How well do first-principles methods describe Ba4Ta2O9 (P63/m)?

### Lattice constant c
| source | value | notes |
|---|---|---|
| GGA-PBEsol | 16.45 Å | calculated |
| HSE06 | 16.5 Å | calculated |
| r²SCAN | 16.53 Å | calculated |
| lab | 16.128 Å | diffraction |

### Volume
| source | value | notes |
|---|---|---|
| GGA-PBEsol | 17.37 Å³/atom | calculated |
| r²SCANh | 17.64 Å³/atom | calculated |
| optPBE-vdW | 18.06 Å³/atom | calculated |
| PET-OMAD-S (machine-learned potential) | 17.54 Å³/atom | calculated |
| r²SCAN+D3(BJ)-ATM | 17.57 Å³/atom | calculated |
| MACE-MPA-0+D3(BJ) (machine-learned potential) | 18 Å³/atom | calculated |
| PET-MAD-S 1.6 (machine-learned potential) | 17.7 Å³/atom | calculated |
| r²SCAN+rVV10 | 17.47 Å³/atom | calculated |
| r²SCAN | 17.72 Å³/atom | calculated |
| SCAN | 17.61 Å³/atom | calculated |
| HSE06 | 17.7 Å³/atom | calculated |
| SevenNet-l3i5 (machine-learned potential) | 18.32 Å³/atom | calculated |
| lab | 17.83 Å³/atom | diffraction |

### Lattice constant a
| source | value | notes |
|---|---|---|
| r²SCAN | 6.095 Å | calculated |
| HSE06 | 6.093 Å | calculated |
| GGA-PBEsol | 6.047 Å | calculated |
| lab | 6.189 Å | diffraction |